Calculated properties

* ordered GaP0.75As0.25 (space group No. 121): DFT (LDA) formation energy from the elements -0.40 eV per atom
* cubic double perovskite BiBa2SbO6, uniaxially strained by -2% along [111]: SevenNet-0 (machine-learned potential) E(ε) − E(0) 2.577 meV per atom, uniaxial tensile stress (negative in compression) -2.562 GPa
* Ag2InGaS4 (space group I-4), at 4 GPa: PET-OMAD-S (machine-learned potential) average volume per atom 21.2 A^3/atom
* perovskite MnRbF3: DFT-PBEsol bulk modulus K 69 GPa; vs observed: bulk modulus = 67.5 GPa (adiabatic)
* Sc3AlO6 (space group No. 146), uniaxially strained by +3% along [0001]: AM05 (remark: doubtful) hole effective mass (harmonic mean over directions) 2.140 m0
* wurtzite InN (space group P63mc): DFT-PBEsol bulk modulus K 136 GPa; vs observed: bulk modulus = 125 GPa (wurtzite, X-ray diffraction)
* LaAgNCl (space group No. 160): DFT-PBE hole effective mass (harmonic mean over directions) 1.113 m0
* SnSe, nanosheet, at the lattice parameters of GeSe: PET-OMAD-S (machine-learned potential) (remark: without LO-TO splitting) maximum zone-center phonon frequency (no LO-TO splitting) 171 cm^-1
* VWS2Se2 (space group No. 156), P = 1.5 GPa: PBE+D3(BJ) lattice parameter a 3.199 Å, lattice parameter c 12.02 Å, volumetric mass density 7.121 g/cm3, nearest-neighbor distance averaged over all atoms 2.412 Å, average distance from the W site to its 6 nearest neighbors 2.465 Å
* CsCl-type ScRu: PET-OMAD-S (machine-learned potential) (remark: without LO-TO splitting) maximum zone-center phonon frequency (no LO-TO splitting) 215 cm^-1
* SnHfSi2O8 (space group No. 119): DFT (LDA) (remark: doubtful: it includes the strain energy of another functional's geometry) formation energy from the elements -2.96 eV per atom
* Be (space group No. 194): DFT-r2SCAN average volume per atom 7.9 A^3/atom; vs observed: volume = 8.11 Å³/atom (diffraction)
* HfO2 (space group P42/nmc), at 3 GPa: DFT (LDA) average volume per atom 10.4 A^3/atom; vs observed: HfO2 (P21/c) at ambient pressure: volume = 11.53 Å³/atom (diffraction)
* SnInAg6 (space group No. 123), +3% biaxial strain parallel to (001): DFT-PBE ε⊥ (normal to the (001) plane) -4.615 %
* ordered Ga0.75Al0.25N (space group No. 156): PBE+D3(BJ) average volume per atom 11.6 A^3/atom
* AuInSe2 (space group P3m1): PET-MAD-S 1.6 (machine-learned potential) stiffness matrix element C44 4.66 GPa, Poisson's ratio (Hill) 0.390, polycrystalline longitudinal sound velocity 2.883 km s⁻¹, speed of sound (shear waves, polycrystal) 1.224 km s⁻¹, θD from elastic constants 135.6 K
* cotunnite (PbCl2) (space group Pnma): DFT-r2SCAN longest center-to-vertex distance in the Pb coordination polyhedron 3.124 Å
* NaI (space group Fm-3m): DFT-PBEsol (remark: without LO-TO splitting) maximum zone-center phonon frequency (no LO-TO splitting) 121 cm^-1; vs observed: NaI (Fm-3m): highest zone-centre phonon = 115 cm⁻¹ (film, far-infrared transmission)
* B2NP (space group No. 166): r²SCAN+D3(BJ) calculated band gap 0.00 eV
* SnSSe (space group No. 10), uniaxially strained by +1% along [001]: PBE+D3(BJ) lattice parameter a 5.904 Å, unit-cell edge length b 3.750 Å, lattice parameter c 6.555 Å, volumetric mass density 5.258 g/cm3, nearest-neighbor distance averaged over all atoms 2.643 Å, minimum first-shell distance around S 2.609 Å
* ThSi (space group P63/mmc): PET-OMat-S (machine-learned potential) average volume per atom 33.4 A^3/atom; vs observed: ThSi (Pnma): volume = 24.08 Å³/atom (diffraction)
* NiPd4PtSi3 (space group No. 6): DFT-r2SCAN (remark: doubtful: it includes the strain energy of another functional's geometry) formation energy from the elements -0.60 eV per atom
* Zn6S2Se3Te (space group P3m1), +4.5% shear strain between [0001] and [1-100]: DFT-PBEsol calculated band gap 0.24 eV
* FeTiO3 (space group No. 63): DFT-PBE calculated band gap 0.00 eV
* Al2AgCo (space group No. 123): DFT-PBEsol bulk modulus K 137 GPa
* TiO2 (space group Pnma): PBEsol0 calculated band gap 5.19 eV; vs observed: TiO2 (phase not stated): band gap = 3.2 eV (bulk)
* CrNbTa2N4 (space group No. 156), (0001) plane strained biaxially by +3.6%, remaining dimensions unchanged: AM05 (remark: doubtful) density of states within about 0.2 eV of the Fermi energy 0.500 states/eV per atom, E(ε) − E(0) 47.80 meV per atom, mean in-plane stress σ∥ (positive = tensile) 16.23 GPa
* ordered Sn0.3Si0.7 (space group No. 119), uniaxially strained by -0.75% along [001]: optB88-vdW density of states within about 0.2 eV of the Fermi energy 0.129 states/eV per atom
* ordered NiGe0.5Si0.5 (space group No. 14): WC average volume per atom 12.6 A^3/atom
* TiWSn6 (space group C2/m): PET-OMat-S (machine-learned potential) average volume per atom 22.8 A^3/atom
* α-NiS, uniaxially strained by -1.5% along [1-100]: DFT (LDA) average volume per atom 12.5 A^3/atom; vs observed: unstrained NiS (P63/mmc): volume = 13.71 Å³/atom (300 K, diffraction)
* cubic BaCl2 (space group No. 225): PBE0@PBE calculated band gap 7.66 eV